Calculated properties

| Formula | Space group | Case | Theory | Remark | Result | expt. |
|---|---|---|---|---|---|---|
| CrNb₅ | No. 65 | pressure: 5 GPa | r²SCAN | - | a-axis lattice constant 4.663 Å; unit-cell parameter b 13.24 Å; lattice parameter c 3.211 Å; crystal density 8.652 g/cm3; mean nearest-neighbor separation 2.667 Å; minimum first-shell distance around Cr 2.619 Å | - |
| AlGa₂PSb₂ | No. 156 | - | r²SCAN | - | a-axis lattice constant 4.192 Å; lattice parameter c 10.30 Å; crystal density 4.670 g/cm3; mean nearest-neighbor separation 2.510 Å; minimum first-shell distance around P 2.359 Å; d_max from P to its first coordination shell 2.515 Å | - |
| ZnPd₂Pt₂ | No. 12 | - | r²SCAN | - | a-axis lattice constant 4.751 Å; unit-cell parameter b 13.78 Å; lattice parameter c 2.777 Å; crystal density 15.05 g/cm3; mean nearest-neighbor separation 2.709 Å; average distance between Zn and its 12 nearest neighbours 2.737 Å | - |
| Zn2SnSiAs4 | I-42m | - | HSE | - | a-axis lattice constant 5.710 Å; lattice parameter c 11.50 Å; crystal density 5.114 g/cm3; mean nearest-neighbor separation 2.429 Å; minimum first-shell distance around Si 2.377 Å; d_max from Si to its first coordination shell 2.377 Å | - |
| V₅Ge | No. 65 | pressure: 5 GPa | r²SCAN | - | a-axis lattice constant 4.103 Å; unit-cell parameter b 12.21 Å; lattice parameter c 3.113 Å; crystal density 6.969 g/cm3; mean nearest-neighbor separation 2.535 Å; minimum first-shell distance around Ge 2.575 Å | - |
| Lu₂S₂Te | No. 71 | - | r²SCAN | - | a-axis lattice constant 4.079 Å; unit-cell parameter b 5.255 Å; lattice parameter c 13.14 Å; crystal density 6.388 g/cm3; mean nearest-neighbor separation 2.731 Å; average distance between Te and its 4 nearest neighbours 3.003 Å | - |
| Ni₄PdSc | No. 216 | - | r²SCAN | - | a-axis lattice constant 6.706 Å; crystal density 8.505 g/cm3; mean nearest-neighbor separation 2.501 Å; average distance between Ni and its 6 nearest neighbours 2.371 Å | - |
| LaIrIn2 | Cmcm | - | r²SCAN | - | a-axis lattice constant 4.444 Å; unit-cell parameter b 10.28 Å; lattice parameter c 8.189 Å; crystal density 9.955 g/cm3; mean nearest-neighbor separation 2.840 Å; average distance between Ir and its 9 nearest neighbours 2.914 Å | - |
| C₂H₃AgClN | No. 11 | pressure: 6 GPa | r2SCAN+D3(BJ) | - | a-axis lattice constant 3.447 Å; unit-cell parameter b 5.617 Å; lattice parameter c 8.879 Å; crystal density 3.590 g/cm3; mean nearest-neighbor separation 1.379 Å; minimum first-shell distance around Cl 2.364 Å | - |
| NiAs-type CuSn | No. 194 | - | r²SCAN | - | a-axis lattice constant 4.138 Å; lattice parameter c 5.013 Å; crystal density 8.141 g/cm3; mean nearest-neighbor separation 2.602 Å | a = 4.2, c = 5.1 Å (NiAs type (B8)) |
| Al5PAsSb3 | Imm2 | - | r²SCAN | - | a-axis lattice constant 4.202 Å; unit-cell parameter b 4.203 Å; lattice parameter c 29.58 Å; crystal density 3.853 g/cm3; mean nearest-neighbor separation 2.553 Å | - |
| AlIn₂As₂Sb | No. 8 | - | r²SCAN | - | a-axis lattice constant 14.32 Å; unit-cell parameter b 4.312 Å; lattice parameter c 6.103 Å; crystal density 5.132 g/cm3; mean nearest-neighbor separation 2.565 Å; β angle of the conventional unit cell 114.9 ° | - |
| La₂TeSeH₂ | No. 187 | - | HSE | - | a-axis lattice constant 4.149 Å; lattice parameter c 8.533 Å; crystal density 6.350 g/cm3; mean nearest-neighbor separation 2.661 Å; average distance between H and its 3 nearest neighbours 2.396 Å | - |
| Al₆PAs₅ | No. 115 | pressure: 1 GPa | r²SCAN | - | a-axis lattice constant 3.974 Å; lattice parameter c 16.85 Å; crystal density 3.542 g/cm3; mean nearest-neighbor separation 2.428 Å; minimum first-shell distance around As 2.441 Å; d_max from As to its first coordination shell 2.443 Å | - |
| PtTa | No. 123 | - | r²SCAN | - | a-axis lattice constant 2.806 Å; lattice parameter c 4.107 Å; crystal density 19.31 g/cm3; mean nearest-neighbor separation 2.806 Å | - |
| Sn₂ZrS₄Se₂ | No. 156 | pressure: 2 GPa | r2SCAN+D3(BJ) | - | a-axis lattice constant 3.682 Å; lattice parameter c 17.30 Å; crystal density 5.028 g/cm3; mean nearest-neighbor separation 2.587 Å; minimum first-shell distance around Zr 2.545 Å; d_max from Zr to its first coordination shell 2.677 Å | - |
| CaMg7O8 | P3m1 | - | r²SCAN | - | a-axis lattice constant 6.728 Å; lattice parameter c 5.063 Å; crystal density 2.829 g/cm3; mean nearest-neighbor separation 1.984 Å | - |
| MoTlOCl4 | C2 | -0.75% biaxial strain in the (100) plane | r2SCAN+rVV10 | - | a-axis lattice constant 11.87 Å; unit-cell parameter b 4.012 Å; lattice parameter c 7.278 Å; crystal density 4.649 g/cm3; mean nearest-neighbor separation 2.286 Å; minimum first-shell distance around O 1.691 Å | - |
| GaAuZr₄ | No. 97 | - | r²SCAN | - | a-axis lattice constant 6.792 Å; lattice parameter c 5.402 Å; crystal density 8.416 g/cm3; mean nearest-neighbor separation 2.838 Å; average distance between Au and its 2 nearest neighbours 2.701 Å | - |
| BaPbF6 | R-3m | - | r²SCAN | - | a-axis lattice constant 7.609 Å; lattice parameter c 7.590 Å; crystal density 6.003 g/cm3; mean nearest-neighbor separation 2.163 Å | a = 7.45, c = 7.53 Å (diffraction) |
| Mg2AgInSe4 | I-42m | - | r²SCAN | - | a-axis lattice constant 6.076 Å; lattice parameter c 11.77 Å; crystal density 4.488 g/cm3; mean nearest-neighbor separation 2.591 Å | - |
| ZnAg₂SiO₄ | No. 7 | +0.5% axial strain in the [001] direction | HSE | - | a-axis lattice constant 5.470 Å; unit-cell parameter b 5.527 Å; lattice parameter c 8.857 Å; crystal density 5.867 g/cm3; mean nearest-neighbor separation 1.856 Å; minimum first-shell distance around O 1.633 Å | ZnAg2SiO4 (Pc): a = 5.42 Å (powder X-ray diffraction, on the paper's own axes) |
| SiSSe | No. 12 | - | HSE06+D3 | - | a-axis lattice constant 11.84 Å; unit-cell parameter b 5.694 Å; lattice parameter c 5.706 Å; crystal density 2.736 g/cm3; mean nearest-neighbor separation 2.177 Å; β angle of the conventional unit cell 118.6 ° | SiSSe (phase not stated): density 2.67 g/cm³ (orthorhombic, shock-synthesised, X-ray density) |
| α-V₂O₅ | No. 59 | -1.5% (100) biaxial strain | r²SCAN | - | a-axis lattice constant 3.573 Å; unit-cell parameter b 11.35 Å; lattice parameter c 4.311 Å; crystal density 3.457 g/cm3; mean nearest-neighbor separation 1.688 Å; minimum first-shell distance around O 1.573 Å | V2O5 (Pmmn): a = 11.51, c = 4.37 Å (single crystal, on the paper's own axes); unstrained V2O5 (Pmmn): density 3.357 g/cm³ |
| Sc₄As₃S | No. 65 | - | r²SCAN | - | a-axis lattice constant 7.658 Å; unit-cell parameter b 10.82 Å; lattice parameter c 3.828 Å; crystal density 4.571 g/cm3; mean nearest-neighbor separation 2.704 Å | - |
| GaCuCl₄ | No. 82 | - | HSE | doubtful: two programs disagree under PBEsol | a-axis lattice constant 5.821 Å; lattice parameter c 10.04 Å | - |
| Hf₂GeN | No. 194 | - | r²SCAN | - | a-axis lattice constant 3.244 Å; lattice parameter c 13.32 Å; crystal density 12.14 g/cm3; mean nearest-neighbor separation 2.389 Å; minimum first-shell distance around Hf 2.252 Å; d_max from Hf to its first coordination shell 2.252 Å | - |
| ThSe₂Cl₂ | No. 12 | +3% (001) biaxial strain | r2SCAN+D3(BJ) | - | a-axis lattice constant 7.153 Å; unit-cell parameter b 13.75 Å; lattice parameter c 6.718 Å; crystal density 4.988 g/cm3; mean nearest-neighbor separation 2.630 Å; minimum first-shell distance around Cl 2.808 Å | - |
| Cu2GaAl3 | P-4m2 | - | r²SCAN | - | a-axis lattice constant 4.067 Å; lattice parameter c 5.679 Å; crystal density 4.910 g/cm3; mean nearest-neighbor separation 2.479 Å | - |
| HgO | No. 154 | +2.4% axial strain in the [0001] direction | HSE06+D3 | - | a-axis lattice constant 3.653 Å; lattice parameter c 9.065 Å; crystal density 10.30 g/cm3; average strain perpendicular to the loading direction -0.537 % | unstrained HgO (P3121): a = 3.577, c = 8.681 Å (diffraction); unstrained HgO (trigonal, P3121): density 11.14 g/cm³ |
| Mn₂CaAs₂ | No. 164 | - | r²SCAN | not the ground state | a-axis lattice constant 4.285 Å; lattice parameter c 7.069 Å; crystal density 4.428 g/cm3; mean nearest-neighbor separation 2.693 Å | a = 4.238, c = 7.033 Å (trigonal CaAl2Si2-type, 300 K, hexagonal setting, powder XRD Rietveld) |
| Ta₂O₅ | No. 65 | - | GGA-PBEsol | - | a-axis lattice constant 3.845 Å; unit-cell parameter b 13.02 Å; lattice parameter c 3.865 Å; crystal density 7.585 g/cm3; mean nearest-neighbor separation 1.936 Å; minimum first-shell distance around O 1.903 Å | Ta2O5 (β (orthorhombic)): density 8.18 g/cm³ (296 K) |